First-principles data

ordered In1.5Al0.5SbTe3 (No. 12); GAM (remark: doubtful: it relaxed to a cell whose proportions differ from the given one's by over 8%); volume 36 Å³/atom
ordered W0.5Mo0.5S1.75Se0.25 (No. 156), biaxially strained by -0.75% in the (0001) plane; GFN1-xTB (tight binding) (remark: doubtful: it relaxed to a cell whose proportions differ from the given one's by over 8%); volume 17 Å³/atom
In2CuAgSeSTe2 (No. 1); r2SCAN0; volume 28 Å³/atom
Sn4VTa3 (No. 38); r²SCAN; volume 22 Å³/atom
inverse Heusler CoFe2Si; r²SCAN; volume 11 Å³/atom
chalcopyrite Ga0.5Al0.5N, biaxially strained by +0.8% in the (100) plane; CHGNet 0.3.0+D3(BJ) (machine-learned potential); volume 11 Å³/atom
CuNi4Sc (No. 216), under 4 GPa pressure; DFT-LDA; volume 11 Å³/atom
YSF (P-6m2); r²SCAN; volume 17 Å³/atom; vs measured: YSF (P63/mmc): volume = 19.75 Å³/atom (diffraction)
ordered K0.2Na0.8Br (No. 166); r2SCAN+SOC; volume 28 Å³/atom
ZnMgAsI (No. 166); HSE06+D3; volume 25 Å³/atom
Li6OTe2 (P-3m1); vdW-DF3-opt2; volume 16 Å³/atom
ordered WS0.5Te0.25Se1.25 (No. 8); r2SCAN+rVV10; volume 21 Å³/atom
ZnBeSTe (No. 160), uniaxial strain ε = -0.8% along [0001]; r²SCAN; volume 21 Å³/atom
Al2CuCo3 (No. 99), biaxially strained by -1.5% in the (001) plane; r²SCAN; volume 11 Å³/atom
SnCdGe2As4 (No. 82); vdW-DF3-opt1; volume 27 Å³/atom
In2BAlSb2P2 (No. 1); r²SCAN; volume 24 Å³/atom
Bi4Te3S3 (Pmn21); HSE06+D3(BJ); volume 29 Å³/atom
AgMgCl3 (No. 148), biaxially strained by +3% in the (0001) plane; PET-OMAD-S+D3(BJ) (machine-learned potential); volume 21 Å³/atom
ordered ScSe0.5S0.5 (No. 160); DFT-LDA; volume 18 Å³/atom
YTeI (No. 59); rev-vdW-DF2; volume 38 Å³/atom
InNiTi (No. 194); HSE; volume 16 Å³/atom
Cu4Ti3 (No. 139), uniaxial strain ε = -1% along [001]; GGA-PBEsol; volume 13 Å³/atom; vs measured: unstrained Cu4Ti3 (I4/mmm): volume = 13.86 Å³/atom (diffraction)
Ti2Mg2SrO7 (No. 44), under 12 GPa pressure; GGA-PBEsol; volume 10 Å³/atom
TlSrBaRbI6 (No. 146); r²SCAN; volume 52 Å³/atom
Ba2AuIn3 (Cm); GGA-PBEsol; volume 30 Å³/atom
nickel tungstate (NiWO4) (No. 13); HSE (remark: not the ground state); volume 11 Å³/atom; vs measured: volume = 10.65 Å³/atom (diffraction)
BiAlCdSe (No. 160); GGA-PBEsol; volume 30 Å³/atom
strontium hafnate (SrHfO3) (No. 63); r²SCAN; volume 13 Å³/atom
As3AlN3P (P3m1); HSE; volume 19 Å³/atom
CuNCO (No. 63); HSE06+D3(BJ); volume 13 Å³/atom
Os3Ta (No. 221); HSE; volume 15 Å³/atom
Ga2InPAs2 (No. 119); HSE; volume 24 Å³/atom